crystal & symmetry & system & experiment & theory & calculated band-gap energy [eV] \\
\hline
Rb$_{4}$HClBr$_{2}$ & P2/m & - & - & DD-r²SCANH & 6.4 \\
rocksalt zinc oxide & Fm$\bar{3}$m & uniaxial [001] strain of +0.5% & unstrained ZnO (wurtzite, P63mc): band gap = 3.44 eV (single crystal, 10 K, photoluminescence) & r²SCAN50 & 6.6 \\
Cu$_{2}$HgSiS$_{4}$ & Pc & - & - & AM05 & 0.7 \\
hexagonal delafossite ScCuO$_{2}$ & - & at p = 7.5 GPa & ScCuO2 (phase not stated) at ambient pressure: optical gap = 3.3 eV & DFT (r2SCAN) & 2.6 \\
Ca$_{4}$AsSe$_{2}$Cl & I4/mmm & lattice parameters set to Ca$_{4}$AsS$_{2}$Cl values & - & hybrid DFT (HSE06) & 2.1 \\
CaAlLaGa & F-43m & - & - & DFT (PBEsol) & 0.0 \\
MgZn$_{2}$S$_{3}$ & Imm2 & - & - & hybrid DFT (HSE06) & 3.7 \\
Al$_{2}$STe$_{2}$ & Imm2 & lattice parameters set to Ga$_{2}$STe$_{2}$ values & - & SCAN+rVV10 & 2.5 \\
ScInAl$_{2}$N$_{4}$ & Cm & - & - & DFT (PBEsol) & 2.1 \\
Ag$_{5}$AuCu$_{2}$ & I4/mmm & - & - & HSE12s & 0.0 \\
Ge$_{2}$STe & Cm & (100) biaxial strain, ε$_{∥}$ = +1.5%, ε$_{⊥}$ = 0 & - & DFT (LDA) & 0.4 \\
Ba3SeTe2 & P-3m1 & on the lattice of Pb3SeTe2 & - & DD-PBE0 & 1.7 \\
Ta$_{2}$CSn & R$\bar{3}$m & - & - & hybrid DFT (HSE06) & 0.0 \\
ZnAu$_{2}$Sn & Fm$\bar{3}$m & - & - & hybrid DFT (HSE06) & 0.0 \\
Ru$_{2}$Ni$_{4}$AlGe$_{5}$ & I4/mmm & - & - & hybrid DFT (HSE06) & 0.0 \\
Ta2W4Nb & R-3m & - & - & HSE12s & 0.0 \\